Within DFT (r2SCAN), orthorhombic Al₃Ti₂Zn [Cmmm, orthorhombic] (spin-orbit: if heavy) is found to have a 300 K resistivity of 8-nm-wide square nanowires from r2SCAN, corrected for spin-orbit interaction where applicable of 23.8 μΩ cm. Hg3ZnS4 [Pmn21] was studied in Boltzmann equation in r2SCAN+rVV10, where its coherence fraction κC/(κP + κC) at room temperature from r2SCAN BTE calculations equals 29.50 %, its max/min LTC anisotropy at room temperature (DFT-r2SCAN + BTE) equals 1.14, its lattice thermal conductivity along the least conductive direction at room temperature (BTE, r2SCAN) equals 0.50 W/m-K, its mean phonon Γ/ω at room temperature (r2SCAN BTE) equals 6.90 % and its direction-averaged lattice contribution to the thermal conductivity at room temperature from Boltzmann transport theory at the r2SCAN level equals 0.54 W/m-K. Within DFT (r2SCAN), hexagonal Al₄Ho₅ [P6₃/mcm, hexagonal] is found to have a median-to-maximum ratio of the plasma frequencies along the three principal axes of 0.70, a solar-weighted absorptance of a planar surface of 39 %, a light transmittance τv of a layer of thickness 10 nm under daylight illumination of 35 %, a plasmonic quality factor −ε1/ε2 at 633 nm of 0.55, a reflectance R at λ = 633 nm of 64 % and a reflectance difference between polarizations at 633 nm of 3 points. monoclinic Nb₃Ti [P2/m, monoclinic] was studied in DFT (r2SCAN), where its formation energy from the elements equals 0.02 eV/atom. Within DFT (r2SCAN), monoclinic Cs₄Ga₄Hg₃Te₁₂Zn [C2/c, monoclinic] is found to have a mass density of 5.44 g/cm3, an energy above the convex hull of competing phases of 4 meV per atom and a crystal binding energy relative to isolated atoms of 2.54 eV/atom. Within DFT (r2SCAN), rhombohedral Al₃H₂N₉Ti₅ [R3m, rhombohedral] is found to have a calculated band gap Eg of 0.00 eV. Within r2SCAN+U, MgVO2 [R-3m] (temperature: 300) (remark: without scattering by spins) is found to have a maximum directional κL at room temperature from the r2SCAN+U phonon Boltzmann transport equation of 32.50 W/m-K, an average κL at room temperature without isotope scattering (r2SCAN+U, phonon BTE) of 32.63 W/m-K, a κph,a (300 K, r2SCAN+U BTE) of 29.95 W/m-K, a lattice contribution to the thermal conductivity along b at room temperature (Peierls–Boltzmann equation, r2SCAN with a Hubbard U correction) of 29.95 W/m-K and a κL along c at room temperature (r2SCAN+U, phonon BTE) of 32.50 W/m-K. monoclinic Al₂BeN₄Si [Pc, monoclinic] was studied in DFT (r2SCAN), where its formation energy from the elements equals -1.50 eV/atom. The (110) surface of W2GeSi3 [P4mm] was studied in DFT (r2SCAN), where its γ_surf equals 2.25 J m-2. rutile TiO2 [P42/mnm] was studied in r2SCAN+U, where its mean atomic volume equals 10.4 Å³ per atom. In experiments on it, the volume is 10.41 Å³/atom (diffraction). Within r2SCAN+rVV10, tetragonal antimony(III) oxyfluoride (SbOF) [P4/nmm, tetragonal] is found to have a formation energy from the elements of -1.84 eV/atom. Within DFT (r2SCAN), the (101̄0) facet of hexagonal Be₉N₂O₆ [P6₃/mmc, hexagonal] is found to have an E_vac − E_VBM of 5.15 eV. Within r2SCANh, hexagonal BeO₇W₃ [P6₃, hexagonal] (remark: without LO-TO splitting) is found to have a highest Γ-point phonon frequency of 973 cm-1. zinc-blende cadmium sulfide (temperature: 300) was studied in r2SCAN+rVV10, where its κL,c(300 K) from DFT (r2SCAN) + phonon BTE equals 12.83 W/m-K. In the lab, CdS (P63mc) shows a thermal conductivity of 20 W/(m K) (along c, 300 K). tetragonal BeHgTe₂ [I4̄2d, tetragonal] (temperature: 300) was studied in r2SCAN+rVV10, where its κL,c(300 K) from DFT (r2SCAN) + phonon BTE equals 1.60 W/m-K. Within DFT (LDA), LaTiN2 [P4/nmm] is found to have a calculated band gap Eg of 0.00 eV. Within DFT (r2SCAN), the (213̄1) facet of rhombohedral ordered In₁.₅Ga₀.₅O₃ [R3̄, rhombohedral] is found to have a γ_surf of 1.26 J m-2. The (100) facet of monoclinic NbSe₈SrTiTl₅ [P2₁, monoclinic] was studied in r2SCAN+rVV10, where its E_vac − E_VBM equals 5.45 eV. cubic hafnium monosilicide (HfSi) [F4̄3m, cubic] was studied in hybrid DFT (HSE06), where its calculated band gap Eg equals 0.55 eV. Within rev-vdW-DF2, monoclinic Na₂PdSTe [Cm, monoclinic] is found to have a formation energy from the elements of -0.74 eV/atom. Within phonons at Γ and the response to a field (r2SCAN+U), monoclinic mercurous tungstate (Hg₂WO₄) [C2/c, monoclinic] (temperature: 600, bands: hse06, carriers: holes, doping: 19) is found to have an ε_static as supplied to AMSET of 16.0 and an effective polar phonon frequency in energy units of 32 meV. Within r2SCAN+rVV10, NaAgI2 [P4/mmm] is found to have a shear modulus of 12 GPa and a Young's modulus of elasticity of 33 GPa. Within hybrid DFT (HSE06), FeAl4N5 [I-4] is found to have a calculated direct band gap of 3.44 eV. Within DFT (r2SCAN), orthorhombic Fe₃O₅ [Cmcm, orthorhombic] is found to have a mass density of 4.67 g/cm3, an energy above the convex hull of competing phases of 44 meV per atom and a crystal binding energy relative to isolated atoms of 5.07 eV/atom. Within Boltzmann equation in r2SCAN, tetragonal Al₄O₁₂Zr₃ [P4/nbm, tetragonal] (temperature: 300) is found to have a direction-averaged lattice contribution to the thermal conductivity at room temperature from Boltzmann transport theory at the r2SCAN level of 7.25 W/m-K, a lattice thermal conductivity along the least conductive direction at room temperature (r2SCAN) of 7.20 W/m-K, a max/min LTC anisotropy at room temperature (DFT-r2SCAN + BTE) of 1.00, a mean phonon Γ/ω at room temperature (r2SCAN BTE) of 1.80 % and a coherence fraction κC/(κP + κC) at room temperature from r2SCAN BTE calculations of 12.18 %. Within DFT (r2SCAN), AsCNb₂ MAX phase (spin-orbit: if heavy) is found to have a 300 K resistivity of 8-nm-wide square nanowires from r2SCAN, corrected for spin-orbit interaction where applicable of 25.8 μΩ cm. Within DFT (r2SCAN), cubic P₃SSc₄ [Pm3̄m, cubic] is found to have a mean atomic volume of 18.5 Å³ per atom. Within DFT (r2SCAN), hexagonal CMg₈N₄O₇TaTi₃ [P6₃mc, hexagonal] is found to have a formation energy from the elements of -2.38 eV/atom. Within r2SCAN+rVV10, rhombohedral ordered CaTe₀.₅Se₀.₅ [R3̄m, rhombohedral] is found to have a net spin moment of 0.00 μB/atom. Within anisotropic Eliashberg theory in r2SCAN, hexagonal ordered Ga₀.₂₅Al₀.₇₅ [P6₃/mmc, hexagonal] (spin-orbit: if heavy) is found to have a Tc (anisotropic Eliashberg, r2SCAN, any SOC correction included) of 1.9 K. Within DFT (r2SCAN), tetragonal BaBrSi [I4̄, tetragonal] is found to have a r2SCAN electronic dielectric constant of 4.36. The (100) facet of monoclinic Ge₂N₆Sr₅ [C2/c, monoclinic] was studied in DFT (r2SCAN), where its E_vac − E_VBM equals 2.25 eV.